HSE06@PBE gives a (11-20) film of AlN (about 11 Å thick, with In for the outermost Al) a calculated band gap of 2.20 eV. GGA-PBEsol gives a neutral S vacancy (site 10 of 12) in Ca4Hf3ZrS12 (Pm) (40-atom cell) (remark: doubtful) a cell spin magnetic moment of 0.233 μB and a highest spin moment of any atom of 0.036 μB. HSE gives the (11-20) trigonal Hg3S2Te surface (P3m1, No. 156) (thickness t = 6.6 Å) a calculated band gap of 1.55 eV. HSE06@PBE predicts that the (100) surface of Ga2AlSb3 (Imm2) (6.6 Å film) has a calculated band gap of 0.64 eV. r²SCAN predicts that Cl substituting for Se (next to 1 Pt and 2 Zr) in a sheet of ZrPtS2Se2 (8.33% Cl) (remark: doubtful: the moment doesn't fit the electron count, so bands are partly filled on this k-mesh) has a cell spin magnetic moment of 0.500 μB and a highest spin moment of any atom of 0.101 μB. DFT-LDA predicts that zinc blende Si0.5Ge0.5 has an average volume per atom of 20.6 Å3/atom. PBE+D3(BJ) predicts that Ta on the Sn site (Ta_{Sn}) (site 2 of 2) in trigonal ordered TiSnS3.5Se0.5 (P3m1, No. 156) (sublattice concentration 1/6) (remark: doubtful) has a cell spin magnetic moment of 0.380 μB and a highest spin moment of any atom of 0.071 μB. r²SCAN gives the (100) tetragonal LaGeSn surface (I-4m2, No. 119) (thickness t = 6.5 Å) a specific surface energy of 0.84 J/m². GGA-PBEsol gives the (100) surface of CoMoGe2 (P21) (4.8 Å film) a specific surface energy of 1.53 J/m². GGA-PBEsol gives cubic Zn3As2P4 (P-43m, No. 215) a near-Fermi-level density of states (DOS, window half-width ≈ 0.4 eV) of 0.236 states/eV per atom. GGA-PBE gives Ga on the Zn site (Ga_{Zn}) (site 3 of 3) in 6H-zinc(II) sulfide (sublattice concentration 1/18) a lattice constant a of 3.862 Å, a c of 18.99 Å, an average nearest-neighbor distance at the 4-coordinate dopant site of 2.490 Å and a relative variation of the volume per atom of 1.407 %. r²SCAN predicts that Pb on the Na site (Pb_{Na}) in orthorhombic NaIO2F2 (Cmcm, No. 63) (sublattice concentration 1/4) (remark: doubtful) has an energy of substitution of 3.36 eV. DFT-LDA predicts that rhombohedral ordered In0.5Al0.5ScO3 (R3, No. 146) (remark: doubtful) has a reciprocal of the direction-averaged inverse hole effective mass of 1.754 m_e. GGA-PBEsol predicts that rhombohedral ordered Mg0.5Zn0.5O (R-3m, No. 166) (biaxially strained by +2.4% in the (0001) plane ({111} in cubic notation)) has a lattice constant a of 3.079 Å and a c of 14.40 Å. GGA-PBEsol gives the (11-20) hexagonal zirconium tungsten carbide ZrWC2 surface (P-6m2, No. 187) (thickness t = 7.6 Å) an average nearest-neighbour interatomic distance of 2.111 Å, a vertical distance between the film's topmost and bottommost nuclei of 6.371 Å and a shortest interatomic contact of 1.982 Å. DFT-LDA predicts that Sb on the Si site (Sb_{Si}) in hexagonal ordered Ge1.5Si1.5N4 (P-6, No. 174) (sublattice concentration 1/6) has a lattice constant a of 7.810 Å, a c of 3.050 Å, an average nearest-neighbor distance at the 4-coordinate dopant site of 2.032 Å and a relative variation of the volume per atom of 4.009 %. GGA-PBE predicts that the (111) facet of cubic YB6 (yttrium hexaboride) (Pm-3m, No. 221) (thickness t = 11.8 Å) has a near-Fermi-level density of states (DOS, window half-width ≈ 0.2 eV) of 0.104 states/eV per atom. PBE+D3(BJ) predicts that Pb on the Bi site (Pb_{Bi}) in cubic potassium bismuth oxide K3BiO3 (P2_13, No. 198) (sublattice concentration 1/4) (remark: doubtful: it includes the strain energy of another functional's geometry) has an energy of substitution of 1.46 eV. MACE-MPA-0+D3(BJ) (machine-learned potential) gives Li2CdGeO4 (C2221) an average volume per atom of 12.5 Å3/atom. Experimentally, Li2CdGeO4 (Pmn21) has a volume of 11.65 Å³/atom (diffraction). GGA-PBE predicts that the (010) surface of In2AlP2Sb (Imm2) (4.2 Å film) has an electron affinity of 3.55 eV. GGA-PBEsol gives SnGe2SiO8 (P-1) an average volume per atom of 9.7 Å3/atom. GGA-PBEsol gives the (11-20) rhombohedral TaNbCN surface (R-3m, No. 166) (thickness t = 6.3 Å) a near-Fermi-level density of states (DOS, window half-width ≈ 0.2 eV) of 0.557 states/eV per atom. r²SCAN predicts that the (110) orthorhombic cesium yttrium mercury selenide CsYHgSe3 surface (Cmcm, No. 63) (thickness t = 12.2 Å) has a calculated band gap of 2.34 eV. As measured, bulk CsYHgSe3 (orthorhombic, Cmcm) has a band gap of 2.54 eV (single crystal, (001) face, measured on (001) crystal face). EAM (force field) predicts that the (110) facet of orthorhombic FeCoPd2 intermetallic (Pmmm, No. 47) (thickness t = 6.6 Å) has a specific surface energy of 1.62 J/m².